At the r²SCAN level, perovskite NdCuO$_3$ in Pnma, no. 62 shows a formation energy of -2.22 eV atom⁻¹. At the r²SCAN level, barium aluminate (BaAl$_2$O$_4$) in Ima2, no. 46 shows a formation energy of -3.32 eV atom⁻¹. As measured, BaAl2O4 (P63) has a formation enthalpy of -3.441 eV/atom (298 K, Kubaschewski's thermochemical tables). According to r²SCAN, H-phase Ti$_2$AlN has a formation energy of -1.29 eV atom⁻¹. At the r2SCAN+rVV10 level, Sr$_2$MgP$_2$ in P2$_1$/c, no. 14 shows a formation energy of -1.22 eV atom⁻¹. According to r2SCAN+U, Li$_6$Mn$_3$Sn$_5$O$_{16}$ in Pc, no. 7 has a formation energy of -2.03 eV atom⁻¹. At the r²SCAN level, TaMn$_2$Pt$_3$Sb$_3$ in Imm2, no. 44 shows a formation energy of -0.56 eV atom⁻¹. According to r²SCAN, sodium manganese trifluoride (NaMnF$_3$) in R3, no. 146 has a formation energy of -2.92 eV atom⁻¹. According to r2SCAN+U, K2Co2O5 in C2/c has a formation energy of -1.22 eV atom⁻¹. At the r2SCAN0 level, magnesium metasilicate (MgSiO$_3$) in Pna2$_1$, no. 33 shows a formation energy of -3.12 eV atom⁻¹. Measurements on MgSiO3 (enstatite, Pbca) find a formation enthalpy of -1549 kJ/mol (298 K). According to r2SCANh, Ra2AcBiO6 in R3 has a formation energy of -2.38 eV atom⁻¹. According to r²SCAN, GdMg$_2$Au$_3$ in P-3m1, no. 164 has a formation energy of -0.69 eV atom⁻¹. According to r²SCAN, Co$_5$Ga$_3$ in Immm, no. 71 has a formation energy of -0.11 eV atom⁻¹. At the GGA-PBE level, PrSmMg$_2$Ag$_4$ in P4/mmm, no. 123 shows a formation energy of -0.29 eV atom⁻¹. At the r2SCAN+U level, K3Mn2F7 in I4/mmm shows a formation energy of -3.02 eV atom⁻¹. According to r²SCAN, RbCuI$_4$ in P4$_2$/m, no. 84 has a formation energy of -0.61 eV atom⁻¹. According to r²SCAN, MgAu$_2$Sn$_3$ in Pn-3m, no. 224 has a formation energy of -0.24 eV atom⁻¹.